First-principles data

metallic lithium [Fm-3m] by revPBE => DOS within ~0.2 eV of EF 0.499 states/eV per atom, mean carrier speed at the Fermi energy 8.037 10⁵ m/s, ħω_p (directional average) 6.590 eV, ρ × λ (directional average) 9.611 10⁻¹⁶ Ω m²; vs experiment: Li (Im-3m): plasma energy 6.4 eV (Drude fit to optical data)
ordered Sr0.5Ca0.5SnO3 [P4/mmm] by PBEsol => formation energy per atom -2.23 eV/atom